Calculated properties

According to PBE, manganese sulfate in Pc, #7 has a volume of 17.9 Å³ per atom. In the lab, MnSO4 (Cmcm) shows a volume of 12.09 Å³/atom (diffraction). At the r2SCAN level, A-type yttrium oxide in P3̄m1, #164 shows a volume of 13.5 Å³ per atom. Experiment gives Y2O3 (Ia-3) a volume of 14.87 Å³/atom (diffraction).